DFT results

crystal, symmetry, case, method, remark, result, measured
Rb2TlTaSe4, I-42m, -, DFT (PBEsol), -, lowest optical phonon at the zone centre (negative if imaginary) 37.05 cm⁻¹; mean electronic relative permittivity 5.287; long-wavelength refractive index (mean over directions) 2.299; birefringence (extraordinary less ordinary index) 0.444, -
Ga2Al5Sb7, R3m, -, DFT (PBEsol), -, energy of formation -0.1 eV/atom, -
BeCd3Se2Te2, Pmm2, -, r2SCAN+D3(BJ), without LO-TO splitting, top optical phonon 443 cm-1, -
BaPbI, R-3m, -, rVV10, -, bulk modulus 20 GPa, -
w-AlN, -, uniaxial strain ε = -1% along [0001], WC, -, calculated smallest direct gap 4.154 eV, unstrained AlN (P63mc): band gap 6.0 eV (direct)
CdBiS2I, C2/m, -, DFT (PBEsol), -, lowest optical phonon at the zone centre (negative if imaginary) 32.02 cm⁻¹; mean electronic relative permittivity 10.04; long-wavelength refractive index (mean over directions) 3.168, -
In2GaP3, P3m1, -, DFT (PBEsol), -, lowest optical phonon at the zone centre (negative if imaginary) 47.17 cm⁻¹; mean lattice thermal conductivity at 300 K 32.80 W/(m K); lattice thermal conductivity across the c axis at 300 K 33.30 W/(m K); lattice thermal conductivity along the c axis at 300 K 31.81 W/(m K); mean lattice thermal conductivity at 300 K with a single isotope of each element 33.33 W/(m K), -
In2Si2O7, C2/m, uniaxial strain ε = +1% along [001], DFT (PBEsol), -, lowest optical phonon at the zone centre (negative if imaginary) 106.9 cm⁻¹, -
bcc Mo, -, uniaxial strain ε = +1% along [110], LDA (VWN), -, "density of states within about 0.2 eV of the Fermi level 0.637 states/eV per atom; mean Fermi velocity 7.852 10⁵ m/s; Drude plasma energy (mean over directions) 8.622 eV; resistivity times mean free path, ρλ (mean over directions) 6.050 10⁻¹⁶ Ω m²", "Mo (Im-3m): product of resistivity and mean free path 6.2 10⁻¹⁶ Ω m² (film, 295 K, by Fuchs' model, Fuchs-Sondheimer fit of resistivity against thickness); unstrained Mo (Im-3m): plasma energy 5.78 eV (from infrared Drude fit, optical)"
YScAlN3, P3m1, uniaxial strain ε = -2% along [0001], DFT (PBEsol), -, lattice constant a 3.194 Å; lattice constant c 7.550 Å; density 5.052 g/cm³; mean distance to the nearest neighbour 2.203 Å; shortest distance from N to its first shell of neighbours 2.136 Å; longest distance from N to its first shell of neighbours 2.330 Å, -
LaScNi4In2, P-6m2, cell parameters taken from LaYNi4In2, DFT (PBEsol), -, phonon-limited resistivity at 300 K 28 μΩ cm, -
AlB2-type NbB2, P6/mmm, +0.8% biaxial strain in the (10-10) plane, DFT (PBEsol), -, "density of states within about 0.2 eV of the Fermi level 0.340 states/eV per atom; mean Fermi velocity 8.222 10⁵ m/s; energy relative to the unstrained cell 1.942 meV/atom; mean in-plane stress, positive in tension 5.146 GPa", -
ZrVRu2, Fm-3m, -, DFT (PBEsol), -, energy of formation -0.3 eV/atom, -
In3Sn, Pm-3m, -, MS-B86bl, -, volume 26 Å³/atom, -
cubic CsK2Sb, -, -, DFT (r2SCAN), without LO-TO splitting, top optical phonon 109 cm-1, -
TaNi5, Cmmm, -1.5% (001) biaxial strain, DFT (PBEsol), -, lowest optical phonon at the zone centre (negative if imaginary) 150.9 cm⁻¹, -
HfZrCSe, P-6m2, cell parameters taken from HfZrCS, DFT (r2SCAN), -, resistivity from phonons at 300 K (in the basal plane) 11.71 μΩ cm; resistivity from phonons at 300 K (along c) 23.79 μΩ cm; electron-phonon coupling constant λ 0.124; electrons' mean free path at 300 K 26.00 nm, -
CaS2, I4/mcm, -, rMS-RPBEl, -, volume 22 Å³/atom, -
Ti3S2Se4, P3m1, +0.5% (0001) biaxial strain, BEEF-vdW, -, "density of states within about 0.2 eV of the Fermi level 0.284 states/eV per atom; energy relative to the unstrained cell 0.276 meV/atom; mean in-plane stress, positive in tension 0.591 GPa", -
H4PbNCl3, R3, strained +3.38% in shear between [1-100] and [0001], HSE06+BSE, -, refractive index at 589 nm with excitons 2.264, -
MgZn3S3Se, Amm2, -3% (001) biaxial strain, PET-OMAD-S (machine-learned potential), -, "energy relative to the unstrained cell 9.076 meV/atom; mean in-plane stress, positive in tension -2.404 GPa", -
D019 MoIr3, -, -1.2% (11-20) biaxial strain, PET-MAD-S 1.6 (machine-learned potential), -, volume 14 Å³/atom, unstrained MoIr3 (P63/mmc): volume 14.29 Å³/atom (diffraction)
Y5Pb2O12, C2/m, -, DFT (r2SCAN), -, mean distance from the Pb site to its 6 nearest neighbours 2.139 Å, -
Ba2TlSbO6, I4/m, -, hybrid DFT (HSE06), without LO-TO splitting, top optical phonon 727 cm-1, -
W3NbC2Si2, P3m1, -, DFT (PBEsol), -, volume 13 Å³/atom, -
MoRu, Pmma, -, DFT (PBEsol), -, density 11.41 g/cm³; mean distance to the nearest neighbour 2.670 Å; lattice constant a 4.366 Å; lattice constant b 2.783 Å; lattice constant c 4.718 Å; mean distance from the Ru site to its 12 nearest neighbours 2.729 Å, -
TaIr5, C2/m, -, DFT (r2SCAN), -, energy of formation -0.4 eV/atom, -
GeSi2, Imma, -, DFT (PBEsol), -, lowest optical phonon at the zone centre (negative if imaginary) 96.40 cm⁻¹; mean lattice thermal conductivity at 300 K 43.96 W/(m K); mean lattice thermal conductivity at 300 K with a single isotope of each element 48.79 W/(m K), -
La2ScAlO6, R-3, -, DFT (PBEsol), doubtful: two programs disagree under PBEsol, mean electron mass 2.64 m_e, -
MoPAs, Cmc2_1, -0.75% (001) biaxial strain, BEEF-vdW, -, volume 16 Å³/atom, -
ScZr2ZnN, P4/mmm, -, DFT (r2SCAN), -, lattice constant a 4.438 Å; lattice constant c 4.357 Å; density 5.937 g/cm³; mean distance to the nearest neighbour 2.381 Å, -
inverse Heusler Co2NiGa, -, -, PET-OMat-S (machine-learned potential), doubtful: the cell is unstable against strain in DFT, elastic constant C11 152.5 GPa; elastic constant C12 184.0 GPa; elastic constant C44 109.3 GPa, -